Calculated properties

crystal & space group & system & method & remark & result & measured \\
\hline
Ge3Sb4O12 & I-43d & (110) surface & band alignment in G0W0 (on r2SCAN's bands) & - & ionisation energy of the most stable surface (G₀W₀) 7.91 eV; electron affinity χ of the lowest-energy surface from G_0W_0 2.30 eV & - \\
rhombohedral Y₂CoRu₃ & #166 & - & r2SCAN & - & maximum magnetic moment on an individual atom 1.60 μB; saturation magnetization 0.09 T; absolute spin polarisation at the Fermi level 29 %; E(lowest non-FM order) − E(FM) 29 meV per magnetic atom & - \\
Ta26Cu & Im-3m & no spin & r2SCAN & - & volume 17.9 Å³/atom & - \\
wurtz-kesterite Li₂ZnSnSe₄ & - & - & r2SCAN+rVV10 & - & donor level depth EC − ED (hydrogenic model) 74.8 meV; donor Bohr radius 12.2 Å; static relative permittivity εr screening a point charge 8.0 & - \\
tetragonal Ti₂ON & #123 & - & r2SCAN & - & formation energy -2.24 eV/atom & - \\
trigonal NbSeS & #164 & - & r2SCAN+rVV10 & - & energy cost of exfoliation per unit area (ΔE_exf) 23.3 meV/Å²; exfoliation energy excluding the vdW contribution 5.06 meV/Å² & - \\
cubic Ga₈As₇P & #216 & - & an optimally tuned hybrid with spin-orbit coupling & - & computed band gap 1.46 eV & - \\
trigonal ZrTeS & #164 & - & r2SCAN+rVV10 & - & magnetic moment 0.00 μB per atom & - \\
orthorhombic LaY₂Te₄ & #63 & - & r2SCAN+rVV10 & - & volume 33.1 Å³/atom & - \\
Sr3Zr2O7 & Ccce & - & a search for surface states (r2SCAN) & - & computed energy by which filled surface states extend into the bandgap 0.00 eV & - \\
orthorhombic HfZrN & #31 & (130) surface plane & r2SCAN & - & E_vac − EF 3.15 eV & - \\
triclinic La₁₇Sn₆ReO₃₆ & #1 & - & r2SCAN & the magnetic order is undecided & maximum magnetic moment on an individual atom 0.78 μB; saturation magnetization 0.02 T; E(lowest non-FM order) − E(FM) 0.0 meV per magnetic atom & - \\
rhombohedral Ra₁₂CaAu₇ & #148 & (41̄3̄2) surface plane & r2SCAN & - & surface energy γ 0.32 J m⁻² & - \\
rhombohedral TaSe & #166 & - & r2SCAN+D4 & - & magnetic moment 0.00 μB per atom & - \\
monoclinic LaMg₆Ge₂ & #12 & - & r2SCAN & - & magnetic moment 0.00 μB per atom & - \\
Mg2RuSi2 & C2/m & - & r2SCAN & - & volume 16.8 Å³/atom & - \\
orthorhombic La₃Mg₄Sn₄ & #71 & - & r2SCAN & - & bulk elastic modulus 52 GPa & - \\
Mn3Co2 & P4132 & - & r2SCAN & - & shear modulus μ 56 GPa; Young's modulus (Y) 146 GPa & - \\
orthorhombic ZrPdSi & #62 & - & PBEsol & - & magnetic moment 0.00 μB per atom & - \\
cubic WGe & #198 & - & r2SCAN & - & formation energy 0.17 eV/atom & - \\
chalcopyrite AgGaSe2 & I-42d & - & HSE06 & - & computed lowest direct bandgap 1.40 eV; computed band-gap energy (incl. SOC) 1.34 eV & band gap 1.8 eV (powder, optical band gap), band gap 1.83 eV (chalcopyrite, 300 K) \\
wurtzite GaN & P63mc & Si on N's site & the study of a defect (r2SCAN, against HSE06's band edges) & - & defect formation enthalpy at mid-gap EF under the growth conditions most favourable to the defect 6.15 eV & - \\
InAl2N3 & Cmc21 & - & HSE06 with spin-orbit coupling where it matters, over all directions & - & electron effective mass 0.29 m_e & - \\
full-Heusler Sr₂AuBi & - & - & r2SCAN+rVV10 & - & Debye-averaged speed of sound 1.90 km/s; longitudinal sound velocity along the fastest direction 3.32 km/s; minimum acoustic velocity v_min over all propagation directions 1.52 km/s; Zac (polycrystalline) 23.6 MRayl; amorphous limit of the lattice thermal conductivity at 300 K from the Cahill model 0.36 W/mK & - \\
MgFe(CO3)2 & R-3 & - & r2SCAN+rVV10 & - & volume 9.3 Å³/atom & - \\
monoclinic AgCuIn₂Te₂S₂ & #5 & - & r2SCAN+rVV10 & - & shear modulus μ 17 GPa; Young's modulus (Y) 48 GPa & - \\
monoclinic NbB₃ & #15 & single lithium impurity atom & r2SCAN & - & lithium heat of solution -1.75 eV; Li solution enthalpy at saturation -0.38 eV; change in crystal volume on incorporating a single lithium impurity -2.8 Å3 & - \\
monoclinic Mn₃Ga₄ & #12 & (001) surface plane & r2SCAN & - & E_vac − EF 4.90 eV & - \\
monoclinic In₃₁SbSe₃₂S₁₆ & #8 & - & HSEsol & - & computed band-gap energy (incl. SOC) 1.95 eV; theoretical density 4.25 g/cc; energy relative to competing phases 65 meV atom⁻¹ & - \\
hexagonal ThCl₂ & #194 & - & HSE06 & - & computed lowest direct bandgap 1.40 eV & - \\
rhombohedral Mg₁₇Zn₉RuO₂₇ & #160 & - & HSE06 & - & computed band gap 2.76 eV & - \\
tetragonal Sr₂Cu₂ZnO₂S₂ & #139 & - & r2SCAN & - & shear modulus μ 48 GPa; Young's modulus (Y) 122 GPa & - \\